Computed values

In the lab, FePt (P4/mmm) shows a formation enthalpy of -45.9 kJ/mol (give or take 0.02).
Task: estimate the PBE result for cubic intermetallic FePt in #221 (remark: not the ground state).
Answer: formation energy -0.1 eV per atom

Task: estimate the PBE result for tetragonal calcium aluminum arsenide (Ca2Al3As3) in #99.
Answer: theoretical band gap 0.0 eV

Q: What does LDA give for NiCu2Li in P4/mmm?
A: The theoretical band gap is 0.0 eV.

Q: What does r2SCAN give for hexagonal titanium rhenium selenide (TiReSe4) in #187?
A: The density of states within about 0.2 eV of the Fermi level is 0.466 states/eV per atom, the spin polarisation near the Fermi level is 65.64 % and the largest spin moment on one atom is 0.683 μB.

Experimentally, SrF2 (Fm-3m) has a bulk modulus of 69.87 GPa (fluorite, 300 K, adiabatic, ultrasonic pulse).
Task: estimate the BLYP result for cubic SrF2.
Answer: bulk modulus 68 GPa

Q: What does rigid-ion Morse (force field) give for tetragonal strontium calcium titanium oxide (SrCaTi2O6) in #121?
A: The volume is 12 Å³ per atom.

Experimentally, NbB2 (P6/mmm) has a formation enthalpy of -251 kJ/mol, or -0.8673 eV/atom.
Q: What does LDA give for hexagonal NbB2?
A: The formation energy is -0.8 eV per atom.

Q: What does PBE+D3(BJ) give for hexagonal lithium gold telluride (LiAuTe) in #194 (remark: doubtful: it relaxed to a cell whose proportions differ from the given one's by over 8%)?
A: The formation energy is -0.3 eV per atom.